At the GGA-PBE level, Ba2TiRuO6 in P4/mmm (at 4 GPa) (remark: doubtful) shows a largest local spin magnetic moment μ_spin of 0.441 Bohr magnetons.
At the GFN1-xTB (tight binding) level, WMo3Se8 in Pmm2 (+0.75% uniaxial strain along [100]) (remark: doubtful: it relaxed to a cell whose proportions differ from the given one's by over 8%) shows an E(ε) − E(0) of 0.438 meV/atom and a uniaxial stress (+ tensile, − compressive) of 0.951 GPa.
According to DFT-LDA, an ultrathin sheet of CdCl2 (cadmium chloride) (+2% uniaxial strain in its plane, at right angles to a shortest lattice vector) has an ionisation energy of 8.1 eV.
According to PBE0@PBE, ferroelectric lithium tantalate (started as R3c) has a theoretical smallest direct gap of 6.280 eV. As measured, it has a smallest direct gap of 4.9 eV (298 K).
At the MACE-MPA-0 (machine-learned potential) level, cubic Pb2ZrRuO6 in Fm-3m shows an E_form of -1.8 eV atom⁻¹.
According to r²SCAN, orthorhombic In3Ga2Sb3As2 in Imm2 (remark: doubtful: it includes the strain energy of another functional's geometry) has an E_form of -0.3 eV atom⁻¹.
At the PET-OMAD-S (machine-learned potential) level, NiAs-type CuSn shows an average volume per atom of 18 Å³/atom. When it is measured, the volume is 19.33 Å³/atom (diffraction).
At the PET-OMat-S (machine-learned potential) level, cubic MnFeNi6 in Fm-3m shows a VRH shear modulus G of 92.58 GPa, a Hill Young's modulus E_H of 238.1 GPa, a stiffness matrix element C11 of 256.8 GPa, a stiffness matrix element C12 of 149.7 GPa, a stiffness matrix element C44 of 133.6 GPa and a ν_H of 0.286.
At the GGA-PBE level, Ga2AlNAs2 in P3m1 (+1.5% biaxial strain in the (0001) plane, other dimensions held) shows an average nearest-neighbor distance of 2.224 Å, a shortest bond length from As to its first coordination sphere of 2.420 Å and a maximum first-shell bond length around arsenic of 2.489 Å.
At the DFT-LDA level, hexagonal MoWS4 in P-6m2 (remark: doubtful: it includes the strain energy of another functional's geometry) shows an E_form of -1.1 eV atom⁻¹.
According to Stillinger-Weber (force field), an ultrathin sheet of W3Se5S (+0.5% biaxial strain in its plane) has an E(ε) − E(0) of 0.729 meV/atom and a mean in-plane stress (σ_xx + σ_yy)/2 (negative in compression) of 0.754 N/m.
According to DFT-LDA, rhombohedral HgCd in R-3m has an average volume per atom of 21 Å³/atom.
At the EAM (force field) level, W2Mo in Fmmm (+1.5% uniaxial strain along [010]) shows an average volume per atom of 16 Å³/atom.
According to GFN1-xTB (tight binding), hexagonal WMoS2Se2 in P-6m2 (-0.5% uniaxial strain along [1-100]) (remark: doubtful: it relaxed to a cell whose proportions differ from the given one's by over 8%) has an E(ε) − E(0) of 0.238 meV/atom and a uniaxial stress (+ tensile, − compressive) of -0.835 GPa.
According to PW91, PbSrRu2O6 in Imm2 has a magnetic moment per atom of 0.3 μ_B/atom.
At the r²SCAN+rVV10 level, monoclinic AlB2N3 in C2/m shows an average volume per atom of 10 Å³/atom.
At the GGA-PBEsol level, hexagonal Ti4AlN3 in P63/mmc (+2% biaxial strain in the (0001) plane) shows an E(ε) − E(0) of 12.58 meV/atom and a half-trace of the in-plane stress tensor (compression negative) of 8.812 GPa.
At the SevenNet-l3i5 (machine-learned potential) level, hexagonal TaVCo6 in P-6m2 shows a lowest zone-centre optic mode frequency (negative when imaginary) of 86.50 1/cm.
At the rigid-ion Morse (force field) level, orthorhombic Si2GeO6 in C222 (+2% biaxial strain in the (001) plane, other dimensions held) shows an E(ε) − E(0) of 9.720 meV/atom and a half-trace of the in-plane stress tensor (compression negative) of 5.064 GPa.
According to PET-MAD-S 1.6 (machine-learned potential), orthorhombic SrCdSn2 in Amm2 has an average volume per atom of 31 Å³/atom.
At the GFN1-xTB (tight binding) level, beta-divanadium nitride in P-31m (+0.5% uniaxial strain along [11-20]) shows an E(ε) − E(0) of 0.213 meV/atom and a uniaxial stress (+ tensile, − compressive) of 0.841 GPa.
At the DFT-LDA level, tetragonal AsF5 (arsenic pentafluoride) in I4/m (-1.6% biaxial strain in the (001) plane) shows an E(ε) − E(0) of 0.654 meV/atom and a half-trace of the in-plane stress tensor (compression negative) of -0.593 GPa.
At the AM05 level, BiRuTi2O6 in R3 shows an E_form of -2.0 eV atom⁻¹.
At the GGA-PBE level, orthorhombic SbGaS2Te in Imm2 (remark: without LO-TO splitting) shows a highest Γ-point phonon frequency of 323 1/cm.